First-principles data

According to PBE+D3, tetragonal AuNa5O2S in P4/mmm, #123 (-0.8% biaxial strain in the (001) plane) has a calculated lowest direct bandgap of 2.153 eV. At the SCAN level, pyrite ruthenium disulphide (at 6 GPa) shows a calculated lowest direct bandgap of 1.270 eV. Experimentally, RuS2 (Pa-3) at ambient pressure has a smallest direct gap of 1.85 eV. At the DFT-LDA level, triclinic AlIn3N6Sc2 in P1, #1 shows a calculated lowest direct bandgap of 1.667 eV. At the PBE+D4 level, trigonal GaIn3SSe3 in P3m1, #156 (-1.5% biaxial strain in the (0001) plane) shows a calculated lowest direct bandgap of 0.747 eV. At the DFT (r2SCAN) level, TiCSi2O8 in C2 shows a calculated lowest direct bandgap of 4.449 eV. At the HSE06@PBE level, Hf3ZrO8 in C2/m shows a calculated lowest direct bandgap of 5.786 eV. According to HSE06@PBE, orthorhombic indium sesquioxide in Pbcn, #60 has a calculated lowest direct bandgap of 2.447 eV. In experiments on In2O3 (bixbyite, Ia-3), the band gap is 2.9 eV (direct). At the HSE06@PBE level, monoclinic LaLuO8Ta2 in C2, #5 (-3.6% biaxial strain in the (100) plane, other dimensions held) shows a calculated lowest direct bandgap of 5.978 eV. At the DFT (PBE) level, orthorhombic lithium selenate in Cmcm, #63 (on the lattice of Li2SO4) shows a calculated lowest direct bandgap of 3.919 eV. According to B3LYP, trigonal lanthanum yttriate in P3m1, #156 (-3.6% biaxial strain in the (11-20) plane) has a calculated lowest direct bandgap of 6.174 eV. At the DFT (PBEsol) level, wurtzite boron monophosphide shows a calculated lowest direct bandgap of 2.690 eV. Experiment gives BP (F-43m) a smallest direct gap of 4.25 eV (film, photo- and electroreflectance). At the DFT (PBE) level, PbAl2O4 in Ama2 shows a calculated lowest direct bandgap of 3.961 eV. According to PBE0, orthorhombic Ag2K3O2Rb3 in Pmmm, #47 has a calculated lowest direct bandgap of 1.745 eV. At the DFT (r2SCAN) level, orthorhombic disodium molybdate in Cmcm, #63 shows a calculated lowest direct bandgap of 4.895 eV. Experimentally, Na2MoO4 (Fd-3m) has an optical gap of 4.57 eV (absorption edge from [F(R)hv]^2 plot, UV-Vis diffuse reflectance). According to PBE+D3(BJ), Bi2Sb2Se3Te3 in Pm (-0.5% biaxial strain in the (001) plane) (remark: doubtful: the gap is so narrow that the bands may be crossed or inverted) has a calculated lowest direct bandgap of 0.151 eV. At the hybrid DFT (HSE06) level, HfZrSi2O8 in I-4 shows a calculated lowest direct bandgap of 6.380 eV.